crystal & space group & system & method & remark & result & expt. \\
\hline
Cs2Rb2Cl3Br & Pmm2 & neutral Li interstitial, under +0.8% of biaxial strain in the (100) plane ({110} on the underlying tetragonal axes), 32-atom cell, from the pure elements & PBEsol & doubtful: it includes the strain energy of another functional's geometry & formation energy 1.53 eV & - \\
tetragonal gallium antimonide (GaSb) & I$\bar{4}$m2, no. 119 & - & r2SCAN & - & lattice parameter a 5.465 Å; lattice parameter c 3.135 Å; crystallographic density D$_x$ 6.792 g/cc; average nearest-neighbour interatomic distance 2.843 Å; smallest interatomic separation 2.843 Å & GaSb (zincblende, F-43m): density 5610 kg/m³, or 5.61 g/cm³ (298 K) \\
InBi & P4/nmm & - & PBEsol & - & volume 29.1 Å^3/atom & volume 29.88 Å³/atom (diffraction) \\
K2Mg2SbAs & C2/c & S substituting for As, 1 in 4 & MACE-MPA-0 (machine-learned potential) & - & substitutional energy -0.99 eV & - \\
orthorhombic HfTiSi$_4$ & Amm2, no. 38 & (010) slab, 7.2 Å thin film & PBE & - & D(E) averaged from about 0.2 eV below to about 0.2 eV above E$_F$ 0.705 states/eV per atom & - \\
orthorhombic W$_4$GeSi$_7$ & Amm2, no. 38 & neutral W-site vacancy (next to 3 Ge and 7 Si), calculated in a cell of 36 atoms & PBEsol & - & D(E) averaged from about 0.4 eV below to about 0.4 eV above E$_F$ 0.143 states/eV per atom & - \\
calcite-type aluminum orthoborate & R$\bar{3}$c, no. 167 & - & PBEsol & - & enthalpy of formation -2.77 eV atom⁻¹ & - \\
monoclinic Si$_3$GeC$_2$O$_4$ & C2, no. 5 & - & PBE+D3(BJ) & - & volume 11.1 Å^3/atom & - \\
monoclinic TaWMo$_2$S$_8$ & Cm, no. 8 & - & rev-vdW-DF2 & - & enthalpy of formation -1.06 eV atom⁻¹ & - \\
hcp yttrium & - & (0001) slab, 13.9 Å thin film & MEAM (force field) & - & γ$_{surf}$ 1.66 J m⁻² & - \\
rhombohedral Fe$_3$Ni$_2$ & R$\bar{3}$m, no. 166 & - & PET-OMat-S (machine-learned potential) & without LO-TO splitting & maximum zone-center phonon frequency (no LO-TO splitting) 256 1/cm & - \\
hexagonal TaW$_2$N$_3$ & P$\bar{6}$2c, no. 190 & - & PBE & - & enthalpy of formation -0.45 eV atom⁻¹ & - \\
hexagonal titanium monoselenide (TiSe) & P6$_3$/mmc, no. 194 & (10$\bar{1}$0) slab, 8.7 Å thin film & rev-vdW-DF2 & - & D(E) averaged from about 0.2 eV below to about 0.2 eV above E$_F$ 1.221 states/eV per atom & - \\
w-boron nitride & - & (11$\bar{2}$0) slab, 6.4 Å thin film & PBE & - & electron affinity χ 2.86 eV & BN (cubic, F-43m): electron affinity -0.3 eV \\
1T-chromium ditelluride & P$\bar{3}$m1, no. 164 & two-dimensional crystal, 2-layer & PBEsol & - & magnetic moment per atom 0.83 μB/atom & - \\
orthorhombic PtCo$_2$Si$_6$ & Immm, no. 71 & (001) slab, 22.8 Å thin film & PBE & - & WF 4.87 eV & - \\
monoclinic PbHg$_2$Zn$_3$Se$_6$ & Cm, no. 8 & - & PET-MAD-S 1.6 (machine-learned potential) & - & compression modulus 30 GPa & - \\
hcp zinc & - & - & PBE & - & volume 15.0 Å^3/atom & volume 15.21 Å³/atom (diffraction) \\
tetragonal MoNi & P4/mmm, no. 123 & - & SevenNet-0 (machine-learned potential) & doubtful: it relaxed to a cell whose proportions differ from the given one's by over 8% & lowest ω$_{opt}$(Γ) (< 0 if imaginary) 150.1 1/cm & - \\
rutile-type zinc fluoride & - & - & PBE+D3(BJ) & - & computed band gap 3.57 eV & band gap 7.0 eV \\
monoclinic HfSnS$_4$ & P2$_1$, no. 4 & (100) slab, 12.4 Å thin film & RPBE & - & electron affinity χ 5.73 eV & - \\
chlorargyrite (silver chloride) & - & (001) slab, 14.0 Å thin film & PBE & - & electron affinity χ 4.50 eV & AgCl (Fm-3m): electron affinity 3 eV \\
fcc gold & - & (001) slab, 8.3 Å thin film & PBEsol & - & WF 5.19 eV & work function 5.47 eV (fcc, single crystal, (001) face) \\
hexagonal WMoS$_4$ & P$\bar{6}$m2, no. 187 & - & HSE06 & - & computed largest energy gap near the Fermi level 1.399 eV; computed gap between the highest occupied and lowest unoccupied levels 1.399 eV & WMoS4 (alloy, P63/mmc): band gap 1.4 eV (photoluminescence at ambient conditions) \\